Computed values

formula; space group; system; method; remark; result; lab value
TaNb₃; Fm3̄m; -; DFT (PBEsol); -; "electronic density of states near the Fermi level (within about 0.2 eV) 1.443 states/eV per atom; mean carrier speed at the Fermi energy 5.280 10⁵ m/s"; -
GdInN₂ (112̄0); R3̄m; 3.5 Å film; HSE06+D3(BJ); -; magnetic moment per atom 1.75 Bohr magnetons per atom; -
Ta₂VC₃; P3̄m1; -; revPBE; doubtful: it includes the strain energy of another functional's geometry; heat of formation -0.60 eV/atom; -
CrSiTe₃; R3̄; substitutional iron on the chromium site, 1 in 6; rev-vdW-DF2; -; "total magnetization of the cell 16 μ_B; largest local magnetic moment (spin contribution) 3.022 μ_B"; -
Si; -; -; DFT (PBEsol); -; volume 20.4 Å³ per atom; volume 20.02 Å³/atom (300 K, diffraction)
Y₃In₂Al₃N₈; Cm; -; PET-OMAD-S (machine-learned potential); -; "arithmetic mean of the Voigt and Reuss shear moduli 91.53 GPa; Young's modulus (Voigt–Reuss–Hill average) 231.1 GPa"; -
PbGe; F-43m; (110) surface, 6.8 Å film; DFT-LDA; doubtful: it includes the strain energy of another functional's geometry; E_surf 0.66 J/m^2; -
CsBi₂; Fd3̄m; substitutional lead on the bismuth site, 1 in 16; DFT (PBEsol); -; "a 9.620 Å; doped-site bond distance d_avg, averaged over the 6 nearest neighbours 3.384 Å; ΔV/V (per-atom volumes) -0.038 %"; -
CdZnO2; P3m1; (11-20) surface, 6.8 Å film; DFT (PBEsol); -; theoretical smallest direct gap 0.907 eV; -
breithauptite (NiSb); -; (101̄0) face, 13.6 Å film; r2SCAN meta-GGA; -; work function Φ 4.68 eV; -
HfTiGeSi₃; C2; substitutional antimony on the germanium site, 16.7% Sb; DFT (PBEsol); -; electronic density of states near the Fermi level (within about 0.4 eV) 0.323 states/eV per atom; -
HfSn₂S₆; -; free-standing 2D crystal; HSEsol; -; ionization potential 7.35 eV; -
bcc In (111); -; 7.7 Å film; DFT (PBE); doubtful; DOS at the Fermi level 0.406 states/eV per atom; -
ZrPtSi₂ (100); Pmn2₁; 8.1 Å film; optB86b-vdW; -; electronic density of states near the Fermi level (within about 0.2 eV) 0.387 states/eV per atom; -
MnNiSeTe (112̄0); P3m1; 3.9 Å film; PET-OMat-S (machine-learned potential); -; E_surf 0.14 J/m^2; -
ZrNiSi2; Pmn21; (100) surface, 5.8 Å film; DFT (PBEsol); -; "mean NN distance 2.427 Å; film thickness measured between the outermost atomic centers 4.121 Å; smallest interatomic separation 2.280 Å"; -